Calculated properties

crystal  symmetry  case  theory  remark  result  measured
orthorhombic germanium(II) sulfide  -  [100]–[010] shear strain: +1.8%  r2SCAN+rVV10  -  ⟨d_NN⟩ 2.422 Å; minimum first-shell coordination distance d_min of S 2.422 Å; d_max from S to its first coordination shell 2.435 Å  -
WCoPt2  #123  -  LDA  not the ground state; doubtful: it includes the strain energy of another functional's geometry  ΔH_f -0.08 eV atom⁻¹  -
MnNi5Al  P4/mmm  -  TM  not the ground state  total magnetic moment per atom 0.00 Bohr magnetons per atom  -
FeCo7  #47  -  rMS-RPBEl  -  total magnetic moment per atom 1.88 Bohr magnetons per atom  -
RhPtCuAl3  Pmm2  -  PET-OMat-S (machine-learned potential)  -  ΔH_f -0.29 eV atom⁻¹  -
V2MoO8  Cmm2  +1.5% uniaxial strain along [100]  r2SCAN  -  cell parameter a 3.710 Å; crystal density 3.773 g/cm³; ⟨d_NN⟩ 1.735 Å; d_max from Mo to its first coordination shell 1.900 Å; average strain perpendicular to the loading direction -0.606 %  V2MoO8 (Cmm2): a = 3.62, b = 19.4, c = 4.13 Å (diffraction, on the paper's own axes)
CoN (cobalt mononitride)  #186  -  r2SCAN  -  crystal density 6.434 g/cm³; ⟨d_NN⟩ 1.817 Å; cell parameter a 2.903 Å; c-axis length 5.158 Å; shortest interatomic distance involving Co 1.817 Å  -
Ag6AsPS8  #6  -  PBE0  -  theoretical band gap 2.54 eV  -
Ag2HgSiS4  #31  under biaxial strain of -4.5% in the (001) plane, other dimensions fixed  GW (G0W0 from PBEsol)  -  theoretical lowest direct band-gap energy E_dir 1.497 eV; median ħω of optical transitions 6.304 eV  -
Rb2NaMnH6  #164  -  PBEsol+SOC  -  total magnetic moment per atom 0.20 Bohr magnetons per atom  -
Ir2Ag3  #166  -  PBEsol  -  ΔH_f 0.29 eV atom⁻¹  -
carbon dioxide phase III  -  at 2 gigapascals  r2SCAN+D3(BJ)  -  V/N 12.2 Å^3/atom  CO2 (Pa-3) at ambient pressure: volume 14.82 Å³/atom (150 K, diffraction)
Sc4SeTe2  R-3m  +1% biaxial strain in the (11-20) plane  PBEsol  -  theoretical band gap 0.00 eV  -
Sn5STe4  R-3m  at 6 GPa  PET-OMat-S (machine-learned potential)  -  V/N 27.8 Å^3/atom  -
orthorhombic perovskite barium metatitanate  -  [010]–[100] shear strain: +1.5%  vdW-DF-C09  -  theoretical band gap 2.00 eV  BaTiO3 (perovskite): band gap 3.2 eV (approximate, undoped)
Sr3GeO  Pnma  -1.2% uniaxial strain along [010]  r2SCAN  -  energy difference ΔE with respect to the unstrained lattice 1.118 meV atom⁻¹; tension-positive uniaxial stress -1.100 GPa  -
WNi2Si3  #26  under biaxial strain of +1.5% in the (100) plane, other dimensions fixed  r2SCAN  -  ⟨d_NN⟩ 2.321 Å; minimum first-shell coordination distance d_min of W 2.513 Å; d_max from W to its first coordination shell 2.894 Å  -
BaHfAsPO8  #8  (100) in-plane biaxial strain of +2.4%  r2SCAN  doubtful  hole conductivity effective mass (directional harmonic mean) 2.973 m0  -
Mg2MnBr6  #148  -  rev-vdW-DF2  -  total magnetic moment per atom 0.56 Bohr magnetons per atom  -
RhFe  #141  -  r2SCAN  -  V/N 13.4 Å^3/atom  RhFe (Pm-3m): volume 13.41 Å³/atom (diffraction)
LiTi2C  #166  -  PET-OMat-S (machine-learned potential)  -  V/N 15.3 Å^3/atom  -
Nb6IrCo  #139  -  RPA@PBEsol  doubtful: it includes the strain energy of another functional's geometry  ΔH_f -0.15 eV atom⁻¹  -
Sc2V3Cu  #166  -  GAM  -  V/N 16.7 Å^3/atom  -
In4Ga2Se5S  P3m1  at 6 GPa  vdW-DF  -  hole conductivity effective mass (directional harmonic mean) 0.193 m0  -
CoCr2Se4  #12  -  HSE06  -  total magnetic moment per atom 1.00 Bohr magnetons per atom  -
ScTa2In4  #139  -  PET-MAD-S 1.6 (machine-learned potential)  without LO-TO splitting  highest optical phonon frequency at Γ 202 1/cm  -
TiTaIrNi5  #25  (010) in-plane biaxial strain of -0.5%  r2SCAN  -  cell parameter a 3.631 Å; unit-cell parameter b 3.730 Å; c-axis length 7.206 Å; crystal density 12.16 g/cm³; ⟨d_NN⟩ 2.538 Å; minimum first-shell coordination distance d_min of Ir 2.556 Å  -
BaPb2Te3  P-3m1  +1% biaxial strain in the (0001) plane  PBEsol  -  E_onset (α = 10 μm⁻¹) 1.741 eV; R(589 nm) 52.42 %; real part of the complex refractive index at 589 nm 5.730; 589 nm extinction coefficient 1.697; real part of the complex refractive index at 193 nm 1.289; 193 nm extinction coefficient 1.256  -
PdB  #141  -  r2SCAN  -  V/N 10.6 Å^3/atom  -
LaCo  #194  (0001) in-plane biaxial strain of +0.5%  r2SCAN  doubtful  total magnetic moment per atom 0.30 Bohr magnetons per atom  -
BaSr2Bi2O6  #139  -  r2SCAN  -  conduction-band effective mass 0.59 m0  -
UIr  P21/c  +4.5% uniaxial strain along [010]  PBEsol  -  total magnetic moment per atom 0.68 Bohr magnetons per atom  unstrained UIr (P21/c): saturation moment per atom 0.25 μB (2 K, magnetisation along the easy axis)